First-principles data

compound & symmetry & case & functional & remark & result & experiment \\
\hline
Cs3Au3P2 & R-3m & - & PBEsol+D3 & - & formation enthalpy -0.49 eV atom⁻¹ & - \\
tetragonal ordered Mg$_{0.2}$Hg$_{0.8}$O & I4/m, tetragonal & - & SevenNet-l3i5 (machine-learned potential) & - & formation enthalpy -0.63 eV atom⁻¹ & - \\
cubic Sc1 Ti1 W4 & F$\bar{4}$3m, cubic & - & SevenNet-0 (machine-learned potential) & - & mean atomic volume 18.1 Å³/atom & - \\
Li3TaO4 & I-42m & on the lattice of Li3VO4 & hybrid DFT (HSE06) & - & theoretical electronic band gap 7.33 eV & unstrained Li3TaO4 (alloy, Fm-3m): band gap 4.65 eV \\
rhombohedral Al2 Mg1 O6 Sn1 & R3, rhombohedral & - & DFT (LDA) & - & mean atomic volume 9.5 Å³/atom & - \\
MoN & P63/mmc & -2.4% biaxial strain in the (11-20) plane & r²SCAN+SOC & - & average DOS within approximately ±0.2 eV of the Fermi level 0.357 states/eV per atom; energy relative to the unstrained structure 29.14 meV/atom; average in-plane normal stress (+ tensile, − compressive) -19.88 GPa & - \\
monoclinic Al1 Cu2 In1 O4 & P2/m, monoclinic & - & mBJ & doubtful & directional harmonic mean hole mass ⟨1/m$_{h}$*⟩⁻¹ 1.404 mₑ & - \\
rhombohedral Al2 As5 B2 Ga1 & R3m, rhombohedral & - & DFT (r2SCAN) & - & formation enthalpy -0.18 eV atom⁻¹ & - \\
rhombohedral Ge2 La2 Te1 & R$\bar{3}$m, rhombohedral & - & HSEsol+SOC & - & average DOS within approximately ±0.2 eV of the Fermi level 0.285 states/eV per atom & - \\
orthorhombic Au8 Ba1 La2 Sr1 & Immm, orthorhombic & - & hybrid DFT (HSE06) & - & average DOS within approximately ±0.4 eV of the Fermi level 0.480 states/eV per atom & - \\
cubic Cl6 Li1 Rb2 Tl1 & Fm$\bar{3}$m, cubic & - & HSEsol+SOC & - & theoretical electronic band gap 2.79 eV & - \\
hexagonal C2 Ga1 Si1 Zr4 & P$\bar{6}$m2, hexagonal & - & DFT (PBEsol) & - & crystal density 6.240 g cm⁻³; avg. NN distance r$_{NN}$ 2.434 Å; lattice parameter a 3.295 Å; lattice constant c 13.78 Å; mean Si-site bond distance (CN = 12) 3.066 Å & - \\
half-Heusler MgPtSn & - & - & GW (G0W0@PBE) & - & theoretical electronic band gap 0.00 eV & - \\
rhombohedral Se2 Zr1 & R$\bar{3}$m, rhombohedral & - & r²SCAN0 & - & theoretical direct band gap 2.780 eV & Se2 Zr1 (P-3m1): smallest direct gap 1.61 eV \\
orthorhombic Cl1 In1 & Cmcm, orthorhombic & +0.75% biaxial strain in the (001) plane & DFT (r2SCAN) & - & lowest zone-center optical phonon frequency (negative if imaginary) 21.20 cm⁻¹; relative permittivity ε$_{r}$ (electronic contribution, averaged over directions) 5.795; polarization-averaged long-wavelength refractive index 2.407 & - \\
triclinic Cd3 Mg2 Se4 Te2 Zn1 & P1, triclinic & - & PET-OMAD-S (machine-learned potential) & - & G$_{H}$ 14.41 GPa; VRH-averaged elastic modulus E 39.14 GPa; maximum zone-centre vibrational frequency of the computational cell 279.9 cm⁻¹; E$_{mix}$ (ref. MgZn$_{2}$Se$_{2}$Te and MgCd$_{2}$Se$_{2}$Te, both Cm) 0.966 meV/atom; Poisson's ratio (Hill) 0.358; longitudinal sound velocity v$_{l}$ (polycrystalline) 3.621 km s⁻¹ & - \\
tetragonal Al3 Ru2 & I4/mmm, tetragonal & +1.12% shear strain between [100] and [001] & DFT (PBEsol) & without LO-TO splitting & ω$_{max}$(Γ) 411 cm⁻¹ & - \\
tetragonal Ga1 Na1 O2 & I$\bar{4}$2d, tetragonal & -1% biaxial strain in the (100) plane & DFT (PBEsol) & - & lowest zone-center optical phonon frequency (negative if imaginary) 145.2 cm⁻¹; relative permittivity ε$_{r}$ (electronic contribution, averaged over directions) 3.201; polarization-averaged long-wavelength refractive index 1.789 & - \\
tetragonal Hf1 O4 Si1 & I$\bar{4}$m2, tetragonal & - & mBEEF & - & formation enthalpy -3.19 eV atom⁻¹ & Hf1 O4 Si1 (I41/amd): formation enthalpy -2050 kJ/mol (powder, 298 K, drop solution calorimetry) \\
tetragonal Li2 Mg1 Se4 Si1 & I$\bar{4}$2m, tetragonal & - & DFT (PBEsol) & - & mean atomic volume 23.1 Å³/atom & - \\
BaRh2GeAs & I4mm & +3% biaxial strain in the (001) plane, other dimensions held & HISS+SOC & - & theoretical electronic band gap 0.00 eV & - \\
tetragonal Ba2 Bi2 O1 Sr2 & I4/mmm, tetragonal & - & HSE12+SOC & - & θ$_{D}$ from elastic constants 196.2 K & - \\
monoclinic Ca1 F1 S1 & C2/m, monoclinic & - & PET-MAD-S 1.6 (machine-learned potential) & - & bulk elastic modulus 64 GPa & - \\
Mo3RuN4 & P-3m1 & - & DFT (r2SCAN) & - & average DOS within approximately ±0.2 eV of the Fermi level 0.634 states/eV per atom & - \\